Calculated properties

optB88-vdW run on WO3 [Ama2], on the lattice of CrO3 finished: theoretical minimum direct band gap = 2.909 eV [experiment: unstrained WO3 (P21/c): smallest direct gap = 3.5 eV (direct optical gap, photoelectrochemical)]
PBE0@PBE run on SnZr2N4 [Imma] finished: theoretical minimum direct band gap = 3.359 eV
HSE06@PBE run on ordered Mg0.25Zn0.75S [Pm, No. 6], under uniaxial strain of +2.4% in the [010] direction finished: theoretical minimum direct band gap = 3.496 eV [experiment: Mg0.25Zn0.75S (alloy, P63mc): band gap = 3.95 eV (film, 300 K, optical transmission)]
HSE06@PBE run on GeSiO4 [C2221] finished: theoretical minimum direct band gap = 6.318 eV
DFT (PBEsol) run on Ti2CO2 [I-4m2, No. 119], under uniaxial strain of +1% in the [100] direction finished: theoretical minimum direct band gap = 0.837 eV
HSE06@PBE run on low cristobalite (silicon(IV) oxide), under uniaxial strain of +2% in the [110] direction finished: theoretical minimum direct band gap = 7.347 eV [experiment: unstrained SiO2 (P42/mnm): optical gap = 8.75 eV (single crystal, 290 K, optical absorption threshold)]
HSE06@PBE run on WMoSTe3 [Pmc2_1, No. 26], ε_biax = +2% in the (001) plane (remark: doubtful: the step to a band edge, which was taken from another method's bands, may not hold here) finished: theoretical minimum direct band gap = 1.244 eV
DFT (LDA) run on ZrS2 (zirconium disulphide), 2D form, under an in-plane biaxial strain of +0.75% finished: theoretical minimum direct band gap = 1.572 eV
HSE03 run on NaGe3P3 [Pmc21], -3% biaxial strain in the (001) plane (remark: doubtful: the step to a band edge, which was taken from another method's bands, may not hold here) finished: theoretical minimum direct band gap = 2.227 eV
GW (G0W0@PBE) run on HfSSe [P3m1, No. 156] finished: theoretical minimum direct band gap = 2.427 eV
HSE03 run on Mg7ZnS8 [Cmmm] finished: theoretical minimum direct band gap = 2.998 eV
DFT (LDA) run on PbHgSSe [R3m, No. 160], at 2 GPa finished: theoretical minimum direct band gap = 0.917 eV
DFT (PBE) run on Sc2Ge2O5 [P-3m1, No. 164] finished: theoretical minimum direct band gap = 1.007 eV
DFT (PBEsol) run on BaNaAgSnSe4 [C2, No. 5], at 1 GPa finished: theoretical minimum direct band gap = 1.024 eV
DFT (PBE) run on PX-phase lead titanium oxide, under uniaxial strain of +2% in the [001] direction finished: theoretical minimum direct band gap = 2.321 eV
DFT (PBE) run on RbSrLaTeO6 [F-43m, No. 216], at 3 GPa finished: theoretical minimum direct band gap = 3.330 eV